Compound; Space group; Functional; B_0 [GPa]; observed
CsK(SH)(SeH); P21/m, monoclinic; r²SCAN+rVV10; 14; -
VS3; P21/m, monoclinic; r²SCAN+rVV10; 43; -
CuAg5; Cmmm, orthorhombic; r2SCAN meta-GGA; 110; -
SrCaU2O8; R-3m, rhombohedral; r2SCAN meta-GGA; 150; -
NiTi9O15; P-1, triclinic; r2SCAN meta-GGA; 225; -
Pd2Be; I4/mmm, tetragonal; r2SCAN meta-GGA; 183; -
ScTa3N4; P-3m1, trigonal; r2SCAN meta-GGA; 321; -
SiS2; I-42d, tetragonal; r2SCAN meta-GGA; 5; -
CuCrO2; R-3m; r²SCAN+U; 174; bulk modulus = 156.7 GPa (powder, high-pressure X-ray diffraction)
Bi2BeS4; P21/c, monoclinic; r2SCAN meta-GGA; 29; -
Hf2TiO6; P21/c; r2SCAN meta-GGA; 161; -
WTcIr2; P4/mmm, tetragonal; r2SCAN meta-GGA; 355; -